With optB88-vdW, we obtain for an ultrathin sheet of 2H-tantalum disulfide (1 ML) a WF of 6.14 eV. Experiment gives TaS2 (P63/mmc) a work function of 5.6 eV.
With GGA-PBE, we obtain for BaCd2Sb2(11-20) (P-3m1) (9.7 Å thick) a mean nearest-neighbour distance of 3.005 Å, a film thickness (nucleus to nucleus) of 7.667 Å and a shortest interatomic distance of 2.864 Å.
Calculations on an ultrathin sheet of BiSbSeTe2 with GGA-PBE (remark: doubtful) yield an ionization energy of 5.30 eV.
Calculations on the point defect O_N in willemite-II silicon nitride (1 out of 16) with GGA-PBE yield an a of 6.529 Å, a mean dopant–neighbour distance over the 3 closest atoms of 1.841 Å and a change in average atomic volume of 0.977 %.
Calculations on the neutral point defect V_Bi in bismuth telluride (R-3m) (35 atoms/cell) with DFT-LDA (remark: doubtful: the moment doesn't fit the electron count, so bands are partly filled on this k-mesh) yield a calculated largest gap near EF of 0.452 eV and a calculated HOMO-LUMO gap of 0.000 eV. In the lab, undoped Bi2Te3 (R-3m) shows an optical gap of 0.2 eV (infrared transmission and reflection).
Calculations on the neutral point defect Cu_i in Sc2TaNbO8 (P2) (24 atoms/cell) with r2SCANh yield a calculated largest gap near EF of 1.866 eV, a calculated HOMO-LUMO gap of 0.000 eV, a total spin magnetic moment of the cell of 1 Bohr magnetons and a largest local spin magnetic moment μ_spin of 0.204 Bohr magnetons.
With SevenNet-l3i5 (machine-learned potential), we obtain for potassium tantalate (C2/m) a ΔEf of -2.65 eV atom⁻¹. Measurements on KTaO3 (perovskite, Pm-3m) find a formation enthalpy of -1408 kJ/mol (powder, calorimetry).
Calculations on Al4PSbAs2 (Cm) with GFN1-xTB (tight binding) yield a volume of 22.3 Å³/atom.
With WC, we obtain for the neutral point defect In_Ga in ScIn2GaN4 (P3m1) (32-atom cell, chemical potentials of the pure elements) (remark: doubtful: it includes the strain energy of another functional's geometry) a formation enthalpy of 0.81 eV.
With GGA-PBE, we obtain for Ta substituting for Hf in HfSnO4 (Cmmm) (under -0.8% of biaxial strain in the (010) plane ({110} on the underlying tetragonal axes), 1 in 4) a calculated largest gap near EF of 2.424 eV and a calculated HOMO-LUMO gap of 0.000 eV.
With GFN1-xTB (tight binding), we obtain for the neutral point defect S_Mo (site 2 of 3) in WMo3S8 (Pmm2) (24 atoms/cell) (remark: doubtful: it relaxed to a cell whose proportions differ from the given one's by over 8%) a calculated largest gap near EF of 0.390 eV and a calculated HOMO-LUMO gap of 0.177 eV.
Calculations on NiAl7 (P-1) with GGA-PBE yield an electronic DOS in a window of about ±0.4 eV centered on the Fermi energy of 0.419 states/eV per atom.
Calculations on the neutral point defect V_Nb in delta′-niobium nitride (P63/mmc) (36 atoms/cell) with r2SCAN+D3(BJ)-ATM yield an electronic DOS in a window of about ±0.4 eV centered on the Fermi energy of 0.235 states/eV per atom.
With GGA-PBEsol, we obtain for the (11-20) surface of CuNbO3 (R-3c) (10.3 Å film) a surface formation energy of 0.74 J m⁻².
Calculations on GaAlN2(11-20) (P3m1) (9.4 Å thick) with SCAN (remark: doubtful: it includes the strain energy of another functional's geometry) yield a surface formation energy of 2.24 J m⁻².
With r²SCAN, we obtain for Al substituting for Mg in MgCdSSe (P3m1) (1 in 9) (remark: doubtful: it includes the strain energy of another functional's geometry) an energy of substitution of 2.16 eV.